Calculated properties

Formula  Symmetry  Functional  Result  measured
stage-1 RbC8  -  HSEsol  formation energy -0.05 eV atom⁻¹  formation enthalpy -47.8 kJ/mol
AlB2-type CrB2  -  RPBE  lattice parameter a 2.976 Å; lattice parameter c 3.081 Å  a = 2.969, c = 3.066 Å (θ, AlB2 type)
MAX-phase Cr2AlC  -  AM05  lattice parameter a 2.806 Å; lattice parameter c 12.611 Å  a = 2.86, c = 12.8 Å
rock-salt CaS  Fm-3m  PBE0  total (electronic + ionic) dielectric constant 10.7  static permittivity 9.3
perovskite NaOsO3  -  BLYP  lattice parameter a 5.474 Å; length of lattice vector b 7.698 Å; lattice parameter c 5.417 Å  a = 5.383, b = 7.576, c = 5.324 Å (powder, X-ray diffraction at ambient conditions, on the paper's own axes)
tetragonal LaOCl  P4/nmm  BLYP  volume 20.9 A^3/atom  volume 19.47 Å³/atom (293 K, diffraction)
CaB6  Pm-3m  HSEsol  K0 158 GPa  bulk modulus 170 GPa (powder, synchrotron XRD in a diamond anvil cell at room temperature)
Pd2Al  Pnma  vdW-DF-cx  formation energy -0.83 eV atom⁻¹  -
Ca2N  R-3m  optB88-vdW, Reuss's bound, as under hydrostatic pressure  K0 35 GPa  bulk modulus 45 GPa (synchrotron powder XRD in a diamond-anvil cell at room temperature)
SrZrO3  Pnma  optB88-vdW  computed minimum direct band gap 3.82 eV  -
Ca2CuO3  Immm  DFT-PBE  spin moment at the Cu site 0.27 μB  ordered moment 0.09 μB (quasi one-dimensional corner-sharing Cu-O chain structure, single crystal, for Cu, zero-field muon spin relaxation)
ThOSe  P4/nmm  PBE0  formation energy -3.16 eV atom⁻¹  -
ThOTe  P4/nmm  optB86b-vdW  formation energy -2.75 eV atom⁻¹  -
chalcopyrite CuGaS2  I-42d  BLYP  K0 62 GPa  bulk modulus 96 GPa (chalcopyrite)
berthierite (FeSb2S4)  -  r2SCAN+D4  spin moment at the Fe site 3.35 μB  -
C49 ZrSi2  -  vdW-DF-cx  volume 16.5 A^3/atom  volume 16.79 Å³/atom (diffraction)
MnP-type PtGe  -  vdW-DF2  volume 19.2 A^3/atom  volume 16.08 Å³/atom (diffraction)
halite (NaCl)  -  PET-MAD (a learned potential that was trained on r2SCAN), at its own relaxed structure and not DFT's  formation energy -2.10 eV atom⁻¹  formation enthalpy -411 kJ/mol (298 K, thermochemical table)
Gd4GaSbS9  Aea2  DFT-HSE06  computed minimum direct band gap 3.19 eV  band gap 2.41 eV (orthorhombic)
2H-WSe2  -  r2SCAN+D3  formation energy -0.62 eV atom⁻¹  formation enthalpy -185.3 kJ/mol (298 K)
C40 VSi2  -  r2SCAN-L  volume 12.6 A^3/atom  volume 12.82 Å³/atom (diffraction)
Bi3(TeO6)(BO3)  P63  r2SCANh  lattice parameter a 8.765 Å; lattice parameter c 5.884 Å  a = 8.751, c = 5.898 Å (293 K, diffraction)
Mn3O4  I41/amd  AM05  elastic modulus C33 136 GPa; elastic modulus C44 41.6 GPa; elastic modulus C66 26.7 GPa  -
KAg2SbS4  I-42m  DFT (LDA)  lattice parameter a 6.624 Å; lattice parameter c 8.604 Å  a = 6.886, c = 8.438 Å (diffraction)